Computed values

LiZnPO4 [I-4], +1% uniaxial strain along [100] by DFT-r2SCAN -> lowest ω_opt(Γ) (< 0 if imaginary) 172.5 1/cm, average high-frequency dielectric constant 2.592, static refractive index n(0) averaged over directions 1.610
ScAl₄P₃Se₃ [Pmm2, #25] by r2SCAN+D3(BJ)-ATM (remark: without LO-TO splitting) -> highest optical phonon frequency at Γ 444 1/cm
Sn₂Ge₅Pb [R3m, #160] by DFT-r2SCAN -> lowest ω_opt(Γ) (< 0 if imaginary) 29.20 1/cm
Si [Ia3̄, #206] by SCAN -> atomic volume 18.2 A^3/atom [expt.: volume = 18.26 Å³/atom (diffraction)]
HgMn₃Se₃Te [P3m1, #156] by DFT-PBEsol (remark: not the ground state) -> magnetization M 1.86 μB per atom
WSi₃C₄ [Amm2, #38], -4.5% (001) biaxial strain by HSE12s -> N(E) within ~0.2 eV of E_F 0.120 states/eV per atom, E_strain 59.86 meV atom⁻¹, ⟨σ_∥⟩ (tension positive) -20.40 GPa
Mg₃P₂ [P3̄m1, #164] by PET-OMAD-S (machine-learned potential) (remark: without LO-TO splitting) -> highest optical phonon frequency at Γ 336 1/cm
Co₂TaAl₃ [Cmmm, #65] by DFT-PBEsol (remark: without LO-TO splitting) -> highest optical phonon frequency at Γ 400 1/cm
AgMnSe₂ [I4̄2d, #122] by DFT-r2SCAN (remark: not the ground state) -> atomic volume 25.0 A^3/atom
Zr₄Ag₃In [P4/mmm, #123] by optB88-vdW -> atomic volume 20.3 A^3/atom
SrY₃Zn₂ [P4/mmm, #123] by DFT-r2SCAN -> room-temperature resistivity 94.7 μΩ-cm
BiScF₆ [R3̄, #148] by DFT-HSE06 -> calculated E_g (direct) 6.939 eV